First-principles data

In experiments on unstrained CoFe (Pm-3m), the volume is 11.66 Å³/atom (diffraction). With HISS, we obtain for CsCl-type CoFe (+2.4% biaxial strain parallel to (110)) a volume of 12.2 Å³ per atom.
With r2SCAN, we obtain for orthorhombic Ga3AlSb3N in Pmm2 a lowest zone-centre optic mode frequency (negative when imaginary) of 52.22 1/cm.
Calculations on MgScCu2 in Fm-3m (-2% biaxial strain in the (111) plane) with HSE06 yield a D(E) averaged from about 0.2 eV below to about 0.2 eV above EF of 0.558 states/eV per atom, an average electron speed at the Fermi level of 5.912 10⁵ m/s, a strain energy Es of 7.286 meV per atom and an avg. in-plane stress (+ = tension) of -3.502 GPa.
Calculations on trigonal HgAlTeI in P3m1 with r2SCAN yield a formation energy from the elements of -0.51 eV/atom.
With MGGAC, we obtain for FeB-type TiSi in Pnma (+1% biaxial strain in the (001) plane, other dimensions held) a D(E) averaged from about 0.2 eV below to about 0.2 eV above EF of 0.267 states/eV per atom.
With r2SCAN, we obtain for trigonal CaLa2Te3 in P-3m1 a formation energy from the elements of -1.85 eV/atom.
With OFR2, we obtain for tetragonal TiCu2Al3 in P4/mmm a formation energy from the elements of -0.29 eV/atom.
With SevenNet-l3i5 (machine-learned potential), we obtain for Mg2CdZnSe4 in R3m a G_VRH of 17.05 GPa, a polycrystalline Young's modulus (Hill) of 45.56 GPa, an elastic stiffness c11 of 74.18 GPa, an elastic stiffness c12 of 34.90 GPa, an elastic stiffness c13 of 30.31 GPa and an elastic stiffness c33 of 76.84 GPa.
With PBE0-1/3, we obtain for trigonal KNaZn2As2 in P-3m1 (in the unit cell of KNaZn2P2) a calculated bandgap of 2.71 eV.
With PBEsol, we obtain for orthorhombic CuSn4 in Ccce (+2% strain applied along the [010] axis) a maximum distance from Cu to its first-shell neighbors of 2.772 Å and a mean transverse strain ε_trans of -0.333 %.
With HSE06+BSE, we obtain for KAgTiF6 in P312 (on the lattice of KAgZrF6) a binding energy Eb of the lowest-energy direct exciton of 2.601 eV and an excitation energy of the lowest-lying bright excitonic state of 2.226 eV.
With PBEsol, we obtain for tetragonal In3SbTe2 (indium antimony telluride) in I4/mmm a calculated bandgap of 0.00 eV.
Measurements on CuSbS2 (Pnma) find a band gap of 1.5 eV (direct, p-type). Calculations on chalcostibite copper antimony disulphide (-1.6% strain applied along the [010] axis) with HSE06 yield a calculated bandgap of 1.81 eV.
Calculations on hexagonal BaCaAs2 in P-6m2 (+2% [1-100] uniaxial strain, lateral dimensions fixed) with PET-OMat-S+D3(BJ) (machine-learned potential) yield a strain energy Es of 2.330 meV per atom and a uniaxial tensile stress (negative in compression) of 1.232 GPa.
With PBEsol, we obtain for monoclinic Ag5InO4 in P2/m a volume of 13.6 Å³ per atom.
Calculations on tetragonal PdAg8 in I4/mmm with PBEsol yield a formation energy from the elements of -0.03 eV/atom.
With r2SCAN, we obtain for orthorhombic In4GaAs4P in Imm2 a formation energy from the elements of -0.39 eV/atom.
With PBEsol, we obtain for trigonal Ga2AlPAs2 in P3m1 a lowest zone-centre optic mode frequency (negative when imaginary) of 55.13 1/cm.
With HSE06, we obtain for trigonal CaScCu2Al2 in P-3m1 an elastic stiffness c33 of 92.88 GPa, an elastic stiffness c44 of 29.50 GPa, a νH of 0.222, a polycrystalline P-wave velocity of 5.592 km/s, a vt (polycrystal) of 3.344 km/s and a Debye temperature derived from elastic moduli of 408.7 K.
Calculations on orthorhombic SrO2 (strontium dioxide) in Cmcm with r2SCAN yield a static dielectric constant ε0 of 6.4.
With PBEsol, we obtain for InGaAl2O6 in R-3 (+1% uniaxial strain along [0001]) (remark: without LO-TO splitting) an ω_max(Γ) of 680 1/cm.
With HSE06, we obtain for Ca2CdZnSe2S2 in C2 a formation energy from the elements of -1.37 eV/atom.
With PBEsol, we obtain for orthorhombic HfTaWMo in Cmm2 a lowest zone-centre optic mode frequency (negative when imaginary) of 75.85 1/cm, an electron-phonon interaction constant lambda of 0.703 and an average distance an electron travels between collisions at 300 K of 5.009 nm.
Calculations on monoclinic Si2S3O in C2 with HSE06 yield a calculated smallest direct gap of 4.520 eV.
With r2SCAN, we obtain for rhombohedral Cd2Sc2O5 in R3m an effective mass of electrons of 0.35 mₑ.
With evGW0@r2SCAN, we obtain for tetragonal BaBiO2I in I4mm a calculated smallest direct gap of 3.770 eV.
With r2SCAN, we obtain for orthorhombic V6AlZn in Amm2 a volumetric mass density of 6.122 g/cm^3, a mean nearest-neighbour distance of 2.539 Å, an a-axis lattice constant of 4.303 Å, a unit cell dimension b of 5.715 Å, a lattice parameter c of 8.780 Å and a mean bond length between the Zn site and its 12 nearest neighbours of 2.696 Å.
With HSE06, we obtain for trigonal CrZrAs2 in P-3m1 a D(E) averaged from about 0.4 eV below to about 0.4 eV above EF of 0.346 states/eV per atom, a highest zone-center phonon frequency of the computed cell of 268.7 1/cm and a largest local spin magnetic moment μ_spin of 3.360 Bohr magnetons.
With optPBE-vdW, we obtain for trigonal Sc2Si in P-3m1 a formation energy from the elements of -0.17 eV/atom.
Calculations on trigonal TaNb2Si3C6 in P3m1 (in the unit cell of TaTi2Si3C6) with PBEsol yield a resistivity ρ at 300 K of 110.7 μΩ-cm.
With HSE06, we obtain for orthorhombic Rh2Ru in Immm a calculated bandgap of 0.00 eV.
With MACE-MPA-0 (machine-learned potential), we obtain for monoclinic Zr6In3C2As in Cm a vt (polycrystal) of 2.730 km/s and a Debye temperature derived from elastic moduli of 335.7 K.